Calculated properties

As measured, LaN (Fm-3m) has a volume of 18.62 Å³/atom (diffraction). When rock salt lanthanum nitride (Fm3̄m) is calculated with PET-MAD (a learned potential that was trained on r2SCAN), at its own relaxed structure and not DFT's, the atomic volume is 17.9 Å³ per atom.

In experiments on GaAs (F-43m), the band gap is 1.42 eV (zincblende, 298 K). When zinc-blende GaAs (F-43m) (on the r2SCAN structure) is calculated with r2SCAN with independent particles and HSE06's gap, where absorption reaches 1 per μm, the computed optical (excitonic) gap is 1.40 eV.

Experiment gives NiFe2O4 (Fd-3m) an ordered moment of 2.22 μB (for Ni, octahedral site, neutron diffraction). Experiment gives NiFe2O4 (inverse spinel, Fd-3m) an ordered moment of 4.73 μB (for Fe, octahedral B site, neutron diffraction). When inverse spinel NiFe2O4 (Imma) is calculated with vdW-DF-cx, the spin moment of nickel is 1.38 Bohr magnetons and the spin moment of iron is 3.37 Bohr magnetons.

In the lab, BaFeSi4O10 (P4/ncc) shows a = 7.52, c = 16.08 Å. We ran vdW-DF3-opt2 on gillespite (BaFeSi₄O₁₀) and found that its cell parameter a is 7.544 Å and its unit cell dimension c is 16.193 Å.

When Mo2N (I41/amd) is measured, a = 4.21, c = 8.06 Å (tetragonal). We ran PBEsol on Mo2N (I41/amd) and found that its cell parameter a is 4.213 Å and its unit cell dimension c is 7.956 Å.

Experiment gives Sc (P63/mmc) a longitudinal speed of sound of 5.57 km/s, a transverse speed of sound of 3.07 km/s and a Debye temperature of 360 K (hcp). When hcp Sc (P63/mmc) is calculated with vdW-DF-cx, the sound velocity, longitudinal is 5.70 km s⁻¹, the shear wave velocity is 3.29 km s⁻¹ and the Debye temperature is 378 K.

In experiments on CoFe2O4 (cubic, Fd-3m), the formation enthalpy is -1088.7 kJ/mol (298 K). We ran r2SCAN0 on CoFe2O4 (Imma) and found that its ΔHf is -2.02 eV atom⁻¹.

When Li2Se (Fm-3m) is measured, the volume is 18.05 Å³/atom (diffraction). We ran MS2 on antifluorite lithium selenide and found that its atomic volume is 17.5 Å³ per atom.

We ran PBEsol on Fe₄O₅ (Cmcm) and found that its C33 is 253 GPa, its C44 is 61.8 GPa and its C66 is 69.3 GPa.

In experiments on Fe4N (P-43m), the volume is 10.89 Å³/atom (diffraction). When γ′-tetrairon nitride is calculated with r2SCANh, the atomic volume is 11.0 Å³ per atom.

We ran PBE on Ba₃Zr₂S₇ (P4₂/mnm) and found that its ΔHf is -1.91 eV atom⁻¹.

In the lab, Rb3Nb2AsSe11 (Cc) shows a volume of 29.12 Å³/atom (diffraction). When Rb₃Nb₂AsSe₁₁ (Cc) is calculated with HSEsol, the atomic volume is 29.1 Å³ per atom.